Calculated properties

[PBEsol] Sc2Te3 in Fddd, +1.5% biaxial strain in the (100) plane, other dimensions held: strain energy = 3.652 meV atom⁻¹, average in-plane stress (σ_xx + σ_yy)/2 (tensile > 0) = 1.379 GPa
[BLYP] ordered HgSe0.75Te0.25 in R3m: theoretical band gap = 0.00 eV
[HISS] Y3Cu4Ge4 in Immm: mean density of states in a window of roughly ±0.4 eV centred on E_F = 0.165 states/eV per atom
[r2SCAN-L] WMo2O8 in P-3m1, under biaxial strain of +3% in the (001) plane: mean density of states in a window of roughly ±0.4 eV centred on E_F = 0.326 states/eV per atom
[r2SCAN] Zr2C in P-3m1, constrained to the Ti2C lattice: incompressibility = 247 GPa
[HSE06+D3(BJ)] CaSn2Zn3O6 in P4mm (remark: doubtful: it includes the strain energy of another functional's geometry): ΔH_f = -1.44 eV/atom
[RPA@r2SCAN] zinc blende HgO (remark: doubtful: it includes the strain energy of another functional's geometry): ΔH_f = -0.24 eV/atom; vs measured: HgO (red, Pnma): formation enthalpy -90.8 kJ/mol (298.15 K)
[PET-MAD-S 1.6 (machine-learned potential)] V3ZnN2 in P63/mmc: average volume per atom = 10.6 Å^3/atom
[PBEsol] AuCu3-type ScPd3: average volume per atom = 15.3 Å^3/atom; vs measured: volume 15.79 Å³/atom (diffraction)
[BEEF-vdW] Mn3Pd4 in C2/m (remark: not the ground state): mean density of states in a window of roughly ±0.2 eV centred on E_F = 0.499 states/eV per atom, spin polarization near the Fermi level = -43.53 %, largest single-site spin moment (m_max) = 3.976 μ_B
[r2SCAN] Nb2O5 in Pmma, under biaxial strain of +2% in the (001) plane: m_h* (harmonic average over directions) = 1.819 m₀, average in-plane stress (σ_xx + σ_yy)/2 (tensile > 0) = 8.272 GPa
[LDA] ZrPtNi3Pd in Cm, 42% unlike-species pairs, Cm ordering: mean density of states in a window of roughly ±0.4 eV centred on E_F = 1.089 states/eV per atom